Calculated properties

Q: What does HSE06 give for orthorhombic Lu3BO6 in No. 36?
A: The calculated least direct gap is 6.45 eV.

Q: What does r²SCAN give for CuNb2O6 in P21/c?
A: The formation energy is -2.38 eV per atom.

Task: estimate the r²SCAN result for tetragonal CeRhPt2 in No. 123.
Answer: bulk modulus 189 GPa

Q: What does r²SCAN give for tetragonal SrCa2SnS4 in No. 123?
A: The net magnetic moment is 0.00 μB per atom.

Q: What does r2SCAN+rVV10 give for hexagonal LiRh in No. 187?
A: The density is 7.02 g/cm³, the cohesive energy is 3.85 eV/atom and the states at Fermi level is 0.531 per eV per atom.

Task: estimate the r²SCAN result for cubic MgMn2Ru in No. 216.
Answer: largest atomic moment 3.88 μB, magnetisation 0.00 T, size of the spin polarisation at Fermi level 0.0 % and lead of parallel spins over the best other order -329 meV per magnetic atom

Task: estimate the r2SCAN+rVV10 result for rhombohedral Pb4SnSe5 in No. 166.
Answer: calculated band gap 0.31 eV

Task: estimate the r²SCAN result for BeCO3 in Pna21.
Answer: density 2.28 g/cm³ and cohesive energy 6.00 eV/atom

Task: estimate the r²SCAN result for MgAl2SiAs4 in Pmn21.
Answer: net magnetic moment 0.00 μB per atom

Task: estimate the PBE result for Sr(HF2)F in P4/nmm.
Answer: formation energy -3.02 eV per atom

Q: What does r2SCAN+rVV10 give for monoclinic Rb2CeO3 in No. 12?
A: The bulk modulus is 69 GPa.

Q: What does r²SCAN give for Cr2NbWO8 in C2?
A: The volume is 10.7 Å³ per atom.

Task: estimate the PBE result for rhombohedral MnFeVTe3 in No. 160.
Answer: volume 22.4 Å³ per atom

Task: estimate the r²SCAN result for Ce2MgNi2 in P4/mbm (remark: the magnetic order is undecided).
Answer: largest atomic moment 0.50 μB, magnetisation 0.13 T, size of the spin polarisation at Fermi level 34 % and lead of parallel spins over the best other order 4 meV per magnetic atom

Task: estimate the r²SCAN result for Ni2H in P-3m1.
Answer: density 8.53 g/cm³, energy above competing phases 43 meV/atom, cohesive energy 3.85 eV/atom and states at Fermi level 1.11 per eV per atom

Q: What does DD-r2SCANH with spin-orbit coupling give for trigonal BiNbSiO6 in No. 149?
A: The calculated band gap is 3.58 eV.

When LiSrSb (Pnma) is measured, the volume is 27.29 Å³/atom (diffraction).
Task: estimate the r2SCAN+rVV10 result for orthorhombic LiSrSb in No. 62.
Answer: volume 27.1 Å³ per atom

Task: estimate the r²SCAN result for CoCrMoO6 in P-421m.
Answer: largest atomic moment 2.30 μB, magnetisation 0.40 T and lead of parallel spins over the best other order 1 meV per magnetic atom

Q: What does r²SCAN give for monoclinic VCrH3 in No. 8?
A: The largest atomic moment is 2.40 μB, the magnetisation is 0.00 T, the size of the spin polarisation at Fermi level is 0.0 % and the lead of parallel spins over the best other order is -127 meV per magnetic atom.

Task: estimate the HSE06 result for monoclinic La2CrVO6 in No. 14.
Answer: volume 11.9 Å³ per atom

Q: What does r²SCAN give for LaRh2Ge2 in I4/mmm?
A: The volume is 18.7 Å³ per atom.

Q: What does r²SCAN give for monoclinic KGe2N3 in No. 15?
A: The volume is 13.8 Å³ per atom.

Q: What does r²SCAN give for trigonal Li3BeF5 in No. 162?
A: The volume is 10.3 Å³ per atom.

Task: estimate the r²SCAN result for rhombohedral CoTcO3 in No. 161.
Answer: volume 10.5 Å³ per atom

Experimentally, BaGaF5 (P212121) has a volume of 14.02 Å³/atom (diffraction).
Task: estimate the r²SCAN result for orthorhombic BaGaF5 in No. 19.
Answer: volume 13.9 Å³ per atom

Task: estimate the r²SCAN result for K2V2As2O in I4/mmm.
Answer: density 4.01 g/cm³, cohesive energy 3.92 eV/atom and states at Fermi level 0.35 per eV per atom

Q: What does r²SCAN give for tetragonal Na5EuO4 in No. 111 (remark: the magnetic order is undecided)?
A: The net magnetic moment is 0.60 μB per atom.

Q: What does r2SCAN+rVV10 give for tetragonal La2MgSb4 in No. 115?
A: The volume is 30.6 Å³ per atom.

Q: What does r2SCAN+rVV10 give for BaMn2F8 in P-1 (remark: the magnetic order is undecided)?
A: The net magnetic moment is 0.73 μB per atom.

Q: What does r2SCAN+rVV10 give for tetragonal La4Gd2Pb2C in No. 139?
A: The volume is 28.6 Å³ per atom.

Q: What does PBE+U give for Cr2VO5 in P-1?
A: The largest atomic moment is 2.49 μB, the magnetisation is 0.99 T and the lead of parallel spins over the best other order is 15 meV per magnetic atom.

Task: estimate the r²SCAN result for Li4NpO5 in I4/m.
Answer: volume 9.8 Å³ per atom